First-principles data

Compound & Space group & Case & Theory & Remark & Result & experiment \\
\hline
BaSr & P63/mmc, #194 & neutral N at an interstitial site (N_{i}), 36-atom cell, Ba-rich & PBEsol & - & energy of formation -1.3 eV & - \\
ZrTa5C6 & P2/m, #10 & neutral Ta-site vacancy (VTa) (site 3 of 3), 24-atom cell, from the pure elements & PBEsol & - & energy of formation 5.4 eV & - \\
SrInSn4 (010) surface & Immm, #71 & 14.0 Å film & HSE06 & - & work function 4.0 eV & - \\
CuInTe2 (copper indium telluride) & I-42d, #122 & Bi replacing Te (BiTe), 5% Bi & HSE06 & - & calculated width of the largest electronic gap close to EF 0.743 eV; calculated electronic gap between occupied and empty levels 0.000 eV & undoped CuInTe2 (chalcopyrite, I-42d): band gap 0.96 eV (300 K) \\
Sc6O5 & C2/m, #12 & - & LDA & - & average DOS within approximately ±0.4 eV of the Fermi level 0.488 states/eV per atom & - \\
Pd2Ag2Al & I4/mmm, #139 & - & PET-OMAD-S (machine-learned potential) & - & lowest zone-center optical phonon frequency (negative if imaginary) 87.66 cm⁻¹ & - \\
GeSiC (110) surface & I41md, #109 & 4.7 Å film & PBEsol & - & specific surface energy 1.2 J/m2 & - \\
AgH3NBr & P21/m, #11 & C replacing N (CN), 1 in 12 & PBEsol & - & calculated width of the largest electronic gap close to EF 1.798 eV; calculated electronic gap between occupied and empty levels 0.366 eV & - \\
NbNi2 & - & (001)-oriented slab, about 11 Å thick (on the ordered crystal's own axes), with V for the outermost Nb & PBEsol & - & average DOS within approximately ±0.2 eV of the Fermi level 0.816 states/eV per atom & - \\
FeCoPtNi (11-20) surface & R3m, #160 & 5.2 Å film & r2SCAN & - & calculated energy band gap 0.0 eV & - \\
Ta4NiP (101) surface & P4/mcc, #124 & 5.7 Å film & r2SCAN & - & mean nearest-neighbor separation 2.494 angstrom; film thickness (nucleus to nucleus) 4.431 angstrom; shortest interatomic distance d_min 2.384 angstrom & - \\
BaRh2In & R-3m, #166 & - & MS-PBEl & doubtful: it includes the strain energy of another functional's geometry & enthalpy of formation -0.3 eV/atom & - \\
Ba2Sc2O5 & P4/mmm, #123 & Pb replacing Ba (PbBa) (8-fold site), 1 in 8 & GW (G0W0@HSE06) & - & calculated width of the largest electronic gap close to EF 3.439 eV; calculated electronic gap between occupied and empty levels 3.439 eV & - \\
MoRh2Al & P4/mmm, #123 & - & MACE-MPA-0 (machine-learned potential) & - & second-order elastic constant C44 142.0 GPa; VRH Poisson's ratio 0.279; longitudinal sound velocity vl (polycrystalline) 6.537 km/s; shear sound speed (polycrystalline) 3.617 km/s; Debye temperature ΘD from the average sound velocity 496.4 K & - \\
La4Ti3O12 & R-3 & - & r²SCAN+D3(BJ) & - & calculated width of the largest electronic gap close to EF 3.436 eV; calculated electronic gap between occupied and empty levels 3.436 eV & optical gap 3.9 eV (at an unstated temperature, from a diffuse-reflectance Tauc plot, on a powder) \\
Zr5C2N3 (110) surface & I4/mmm, #139 & 9.2 Å film & HSE06 & - & calculated energy band gap 0.0 eV & - \\
Mg3Cd4S4Se3 & P1, #1 & neutral Se-site vacancy (VSe) (next to 3 Cd and 1 Mg), 28-atom cell & PBEsol & - & calculated width of the largest electronic gap close to EF 1.496 eV; calculated electronic gap between occupied and empty levels 1.496 eV & - \\
Hf2TiVN4 (11-20) surface & R-3m, #166 & 4.6 Å film & HSE06 & - & work function 3.2 eV & - \\
Zn2Si & Fm-3m & - & TM & - & average DOS within approximately ±0.4 eV of the Fermi level 0.245 states/eV per atom & - \\
delta′-dititanium nitride & - & - & TM & - & average DOS within approximately ±0.4 eV of the Fermi level 0.470 states/eV per atom & - \\
CoPd3Ni3 (010) surface & Imm2, #44 & 8.9 Å film & r2SCAN & doubtful: it includes the strain energy of another functional's geometry & specific surface energy 2.0 J/m2 & - \\
Nb2AsP & C2, #5 & - & r²SCAN50 & - & calculated width of the largest electronic gap close to EF 0.704 eV; calculated electronic gap between occupied and empty levels 0.704 eV & - \\
NiGaSn & F-43m & In substituting for Ga, 1 in 8 & HSE06 & - & ΔE_sub 0.3 eV & - \\
CaMg2P2O8 (10-11) surface & P-3, #147 & 3.8 Å film & BEEF-vdW & - & conduction band minimum below the vacuum level 3.3 eV & - \\
Hf3TiS5Se3 & Cm & sheet, 1 layer & LDA & - & me* 0.54 mₑ & - \\
Ti3Cu & Pm-3n, #223 & neutral Ti-site vacancy (VTi), 32-atom cell, Ti-rich & PET-OMAD-S (machine-learned potential) & - & energy of formation 1.9 eV & - \\
MgV2O4 & I41/amd, #141 & Mn replacing Mg (Mn_{Mg}), 1 in 4 & r2SCAN & not the ground state & average DOS within approximately ±0.4 eV of the Fermi level 0.439 states/eV per atom; spin polarization ratio near the Fermi energy 99.67 %; total magnetization of the cell 21 μB; max. atomic spin moment ms 4.160 μB & - \\
Sr3Zn2Sn4 & - & (110)-oriented slab, about 9 Å thick (on the ordered crystal's own axes) & PBEsol & - & average DOS within approximately ±0.2 eV of the Fermi level 0.511 states/eV per atom & - \\
Ba2Ag4Sn3Bi & P-4m2 & neutral Ag-on-Sn antisite (5-fold site), 30-atom cell & r2SCAN & - & average outward displacement of the defect's nearest neighbors 0.103 angstrom; maximum host-atom displacement Δr_max 0.228 angstrom & - \\
Ge3N4 & - & (0001) film, about 8 Å thick, with Sb for the outermost N & LDA & - & E_vac − E_VBM 5.4 eV & - \\
HgN2 & C2/m, #12 & - & HSE06 & - & calculated width of the largest electronic gap close to EF 2.950 eV; calculated electronic gap between occupied and empty levels 2.950 eV & - \\
MnFe2Co & - & (11-20)-oriented slab, about 7 Å thick, with Ni for the outermost Mn & PBEsol & doubtful & mean nearest-neighbor separation 2.371 angstrom; vertical distance between the top and bottom atoms 6.155 angstrom; nearest-neighbour separation between a substitutional atom and the host film 2.380 angstrom & - \\